[DFT-r2SCAN] Fe2CoIr6 in P-31m, +3% biaxial strain in the (0001) plane (remark: without LO-TO splitting): maximum zone-center phonon frequency (no LO-TO splitting) = 288 1/cm
[DFT-HSE06] CaPdGa₂Si in I4mm: lowest optical phonon frequency at Γ (imaginary shown as negative) = 128.7 1/cm
[optB86b-vdW] Pd, (111) plane strained biaxially by -0.75%: DOS within ~0.2 eV of EF = 2.222 states/eV per atom, Fermi-surface average of vF = 2.907 10⁵ m/s, Drude plasma energy ħω_p averaged over directions = 7.367 eV, intraband plasma energy for polarisation parallel to the basal plane = 7.488 eV, free-carrier plasma energy in the c direction = 7.119 eV, orientationally averaged ρλ figure of merit = 4.133 10⁻¹⁶ Ω m² [experimental value: unstrained Pd (Fm-3m): plasma energy 6.5 eV (crystalline, Drude range up to 0.16 eV, damping 0.16 eV, optical), plasma energy 5.67 eV (from infrared Drude fit, optical), plasma energy 6.5 eV (crystalline, Drude fit)]
[SOGGA] CrMn₂Ga in Fm3̄m, (001) plane strained biaxially by +2.4% (remark: doubtful): atomic volume = 11.5 Å³ per atom
[PET-OMat-S (machine-learned potential)] ScZr₂MgN in P4/mmm, (001) plane strained biaxially by +1.6%: strain energy Es = 7.259 meV per atom, direction-averaged in-plane stress σip (positive for tension) = 3.812 GPa
[rVV10] BiSb₃SeTe₅ in Pm, lattice parameters set to InSb₃SeTe₅ values (remark: without LO-TO splitting): maximum zone-center phonon frequency (no LO-TO splitting) = 159 1/cm
[SCAN] ordered TiGe₀.₅Si₁.₅ in P4/mmm: enthalpy of formation = -0.30 eV atom⁻¹
[DFT-PBEsol] Sc₄Au₄SnGe₃ in P4̄3m (remark: doubtful: the gap is so narrow that the bands may be inverted): directionally averaged hole effective mass (harmonic mean) = 0.263 m_0
[SevenNet-0 (machine-learned potential)] ScZrF₆ in Fm3̄m: bulk modulus = 72 GPa
[sX-LDA] B11 TiAu in P4/nmm: DOS within ~0.2 eV of EF = 0.468 states/eV per atom, Fermi-surface average of vF = 4.805 10⁵ m/s
[PET-OMAD-S (machine-learned potential)] Ir4NiSi2 in R-3m, +1.5% biaxial strain in the (0001) plane (remark: without LO-TO splitting): maximum zone-center phonon frequency (no LO-TO splitting) = 364 1/cm
[r2SCAN0] ZnSbO2I in P21/m: theoretical smallest valence-to-conduction band gap at the same k-point = 4.226 eV
[DFT-HSE06] BaPtCu4 in P-6m2: DOS within ~0.2 eV of EF = 0.265 states/eV per atom
[DFT-HSE06] ScZrBi in I4/mmm: bulk modulus = 82 GPa
[DFT-r2SCAN] SnGe₂SiO₈ in C2/m: average electron effective mass = 0.29 m_0
[DFT-HSE06] Sc₂AlN₃ in P2₁/m: theoretical VBM–CBM gap = 1.49 eV
[r2SCAN+D3(BJ)] Hf4GaP in I422: enthalpy of formation = -0.86 eV atom⁻¹
[LAK] Pb₃Sn₃S₄Se₂ in P3m1, +2% strain along the [0001] axis, no transverse cell relaxation (remark: doubtful: it relaxed to a cell whose proportions differ from the given one's by over 8%): theoretical VBM–CBM gap = 0.93 eV
[DFT-PBEsol] Al₅N₂P₃ in R3m: atomic volume = 16.1 Å³ per atom
[PET-OMat-S (machine-learned potential)] ZrNi2Si2 in I4/mmm, on the lattice of TaNi2Si2: lowest optical phonon frequency at Γ (imaginary shown as negative) = 189.1 1/cm
[HISS] Mn₆Zn₂CN in Fm3̄m: theoretical VBM–CBM gap = 0.00 eV
[HISS] Nb₂W₃Mo₄ in P3̄m1: theoretical VBM–CBM gap = 0.00 eV
[DFT-r2SCAN] Rb₂SnCl₆ in P3̄m1 (remark: without LO-TO splitting): maximum zone-center phonon frequency (no LO-TO splitting) = 306 1/cm [experimental value: Rb2SnCl6 (Fm-3m): highest zone-centre phonon 318.2 cm⁻¹ (single crystal, 295 K, Raman)]
[r2SCAN+SOC] W₂CuPd₃ in Pmm2: DOS within ~0.2 eV of EF = 0.535 states/eV per atom
[DFT-r2SCAN] Ti₅Rh₃ in P4/mmm: DOS within ~0.2 eV of EF = 0.695 states/eV per atom
[DFT-PBEsol] SrAlInSnO₆ in R3 (remark: without LO-TO splitting): maximum zone-center phonon frequency (no LO-TO splitting) = 581 1/cm
[DFT-PBEsol] Ca₂CuO₂I in R3̄m: bulk modulus = 59 GPa
[PET-OMat-S (machine-learned potential)] Fe₂Sb₂O₇ in C2/m (remark: not the ground state; doubtful: it relaxed to a cell whose proportions differ from the given one's by over 8%): VRH shear modulus G = 19.32 GPa, Hill Young's modulus EH = 53.07 GPa, Voigt-Reuss-Hill Poisson ratio ν_VRH = 0.373, polycrystalline longitudinal sound velocity = 4.473 km/s, transverse wave speed cT in a polycrystalline solid = 2.013 km/s, ΘD (elastic) = 275.4 K
[DFT-r2SCAN] LiZrAsO5 in C2/c (remark: doubtful): directionally averaged hole effective mass (harmonic mean) = 0.757 m_0
[DFT-PBEsol] ordered Hg₀.₂₅Zn₀.₇₅S in Cm: atomic volume = 20.6 Å³ per atom
[PET-OMat-S (machine-learned potential)] 211 MAX phase Hf₂AlC (remark: without LO-TO splitting): maximum zone-center phonon frequency (no LO-TO splitting) = 597 1/cm
[DFT-HSE06] 2H-Si₀.₅Ge₀.₅, (0001) plane strained biaxially by +1.2%: theoretical VBM–CBM gap = 0.92 eV [experimental value: Si0.5Ge0.5 (alloy, amorphous): optical gap 1.43 eV (film, hydrogenated a-Si,Ge:H, about 50 at.% Ge, magnetron sputtered, Tauc plot)]